| Crystal | Symmetry | System | Method | Theoretical energy band gap [eV] | observed |
|---|---|---|---|---|---|
| Mg2Hf2AsP3 | Pm | - | HSE06 | 0.00 | - |
| NbP₂ | C2/m | - | SCAN | 0.00 | - |
| GaSb₂O₄Br | P4/mmm | - | r2SCAN+D4 | 1.65 | - |
| Ca₄AsSbO | I4mm | - | PBEsol | 1.03 | - |
| Sr₂CN₂F₂ | P3̄m1 | ε_[11̄00] = +1%, uniaxial | HSE06 | 4.94 | - |
| Hf₃ZrC₄ | P4/mmm | - | MS1 | 0.00 | - |
| MoO₃ | P6₃ | -2.4% (101̄0) biaxial strain | r2SCAN | 2.50 | unstrained MoO3 (Pnma): band gap 2.8 eV (powder, diffuse reflectance) |
| YFI₂ | P6₃/mmc | - | MS-B86bl | 2.96 | - |
| SrZn₂GaGe | Fmm2 | - | HSE06 | 0.00 | - |
| In₄Ga₃AlP₈ | P4̄m2 | - | AK13 | 2.13 | - |
| MoVSi | P4/nmm | - | HSE12 | 0.00 | - |
| NaTlSe₂ | R3̄m | with the lattice vectors of NaTlS₂ | HSE06 | 0.64 | - |
| Bi₆O₈S | R3̄ | - | PBEsol | 1.88 | - |
| Na₂AgAsS₄ | I4̄ | - | r2SCAN | 1.50 | - |
| Hf₂CuNi₃Al₂ | P4̄m2 | - | r2SCAN+rVV10 | 0.00 | - |
| SrCaSe₄ | C2 | - | LDA | 0.30 | - |